DFT results

Q: What does rVV10 give for Sr₂TeI₂ (#166)?
A: The elastic constant C13 is 12.79 GPa, the elastic constant C33 is 26.02 GPa, the elastic constant C44 is 9.36 GPa and the Poisson's ratio (Hill average) is 0.281.

Task: estimate the M05 result for InAlPAs (#25) (-1.5% [001] uniaxial strain).
Answer: theoretical smallest direct gap 2.514 eV

Q: What does r2SCAN meta-GGA give for MoSe3 (P6322) (remark: doubtful: the cell's symmetry or starting geometry may have kept it from a lower structure)?
A: The mean distance to the nearest neighbour is 2.479 Å and the mean distance from the Se site to its first shell of neighbours is 2.479 Å.

Q: What does DFT (PBEsol) give for ScRuGa (#74)?
A: The density of states within about 0.2 eV of the Fermi level is 0.696 states/eV per atom, the shear modulus (Hill average) is 62.23 GPa, the Young's modulus (Hill average) is 164.1 GPa, the Drude plasma energy (mean over directions) is 3.769 eV, the resistivity times mean free path, ρλ (mean over directions) is 14.07 10⁻¹⁶ Ω m² and the Poisson's ratio (Hill average) is 0.319.

Task: estimate the DFT-LDA result for WOCl₄ (#79).
Answer: volume 21 Å³ per atom
Experimentally, it has a volume of 23.94 Å³/atom (diffraction).

Q: What does EAM (force field) give for TiTaWAl (#216)?
A: The lowest optical phonon at the zone centre (negative if imaginary) is 123.8 cm⁻¹.

Q: What does r2SCAN meta-GGA give for BaSrCaFeS₆ (#216)?
A: The energy of formation is -1.3 eV per atom.

Q: What does PET-MAD-S 1.6 (machine-learned potential) give for IrRhPt₁₀ (#12) (ε_biax = +1.5% in the (001) plane) (remark: without LO-TO splitting)?
A: The top optical phonon is 190 cm⁻¹.

Q: What does HLE16 give for ordered SrSe₀.₈Te₀.₂ (#71)?
A: The hole mass (harmonic mean over directions) is 0.695 m_e.

Q: What does r2SCAN+D3(BJ)+SOC give for Sr₂Al₃ (#43)?
A: The volume is 27 Å³ per atom.

Task: estimate the MACE-MPA-0 (machine-learned potential) result for Cr₃Co₄Zn (#166).
Answer: volume 12 Å³ per atom

Task: estimate the r2SCAN+D3(BJ) result for Na₂PtI₄Br₂ (#2) (remark: doubtful).
Answer: mean electron mass 1.48 electron masses